AuPS4 (P-1): theory against experiment

Volume. Experiment gives 26.50 Å³/atom (diffraction). Calculations give 25.44 Å³/atom with rev-vdW-DF2, 25.3 Å³/atom with optB86b-vdW and 25.53 Å³/atom with r2SCAN+rVV10.